First-principles data

HSE03 gives Mn2CoSn (F-43m) (+1.2% uniaxial strain along [111]) a density of states within about 0.2 eV of the Fermi level of 0.523 states/eV per atom, a spin polarisation near the Fermi level of -49.94 %, a largest spin moment on one atom of 4.045 μB, an energy relative to the unstrained cell of 1.095 meV/atom and a uniaxial stress, positive in tension of 1.601 GPa.

r2SCAN gives intermetallic ScZr$_2$Al$_6$ (P6/mmm) (in the ScZr$_2$Ga$_6$ lattice) a density of states within about 0.2 eV of the Fermi level of 0.371 states/eV per atom.

WC gives intermetallic CdZrCu$_4$ (F$\bar{4}$3m) a density of states within about 0.2 eV of the Fermi level of 0.222 states/eV per atom.

r2SCAN gives Cs$_2$NaCdF$_6$ (cesium sodium cadmium fluoride) (Fm$\bar{3}$m) (+1.2% biaxial strain parallel to (001)) a density of states within about 0.2 eV of the Fermi level of 0.869 states/eV per atom, an energy relative to the unstrained cell of 1.107 meV/atom and a mean in-plane stress, positive in tension of 0.813 GPa.

PBEsol predicts that intermetallic WAg$_2$Ni (P4/mmm) has a density of states within about 0.2 eV of the Fermi level of 1.291 states/eV per atom and a mean Fermi velocity of 2.671 10⁵ m/s.

HSE06 gives LaRu2Ge2 (I4/mmm) a density of states within about 0.2 eV of the Fermi level of 0.331 states/eV per atom.

rMS-RPBEl predicts that MnGe (P213) has a density of states within about 0.2 eV of the Fermi level of 0.518 states/eV per atom, a spin polarisation near the Fermi level of -12.52 % and a largest spin moment on one atom of 2.512 μB. Experiment gives it an ordered moment of 1.83 μB (B20 cubic, for Mn, 10 K, neutron powder diffraction).

AM05 gives BaAu3Ga2 (P6/mmm) (on the lattice of BaPd3Ga2) a density of states within about 0.2 eV of the Fermi level of 0.460 states/eV per atom.

r2SCAN+D3(BJ)+SOC predicts that 1T-VTe$_2$ (P$\bar{3}$m1) (-4.5% biaxial strain in (0001), no Poisson relaxation) has a density of states within about 0.2 eV of the Fermi level of 0.631 states/eV per atom, a largest spin moment on one atom of 1.485 μB and a largest orbital moment on one atom, in size of 0.029 μB.

vdW-DF3-opt2 predicts that LaGa2Al2 (I4/mmm) has a density of states within about 0.2 eV of the Fermi level of 0.410 states/eV per atom.

TPSS gives intermetallic Sr$_2$AgIn$_3$ (Cm) a density of states within about 0.2 eV of the Fermi level of 0.512 states/eV per atom.

PBEsol gives CaIrCu (Imma) a density of states within about 0.2 eV of the Fermi level of 0.781 states/eV per atom, a shear modulus (Hill average) of 51.45 GPa, a Young's modulus (Hill average) of 136.0 GPa, a Drude plasma energy (mean over directions) of 3.749 eV, a resistivity times mean free path, ρλ (mean over directions) of 12.82 10⁻¹⁶ Ω m² and a Poisson's ratio (Hill average) of 0.322.

r2SCAN gives intermetallic Ti$_4$CuAl$_5$ (P$\bar{6}$m2) a density of states within about 0.2 eV of the Fermi level of 0.862 states/eV per atom.

HSE06 gives Li$_5$Se (lithium selenide) (P$\bar{6}$2m) a density of states within about 0.2 eV of the Fermi level of 0.319 states/eV per atom.

r2SCAN+rVV10 gives intermetallic MoRu$_3$ (P6$_3$/mmc) (in the MoCo$_3$ lattice) a density of states within about 0.2 eV of the Fermi level of 0.718 states/eV per atom.

HSE06 gives intermetallic RuIrNiAl$_3$ (P4mm) a density of states within about 0.2 eV of the Fermi level of 0.189 states/eV per atom.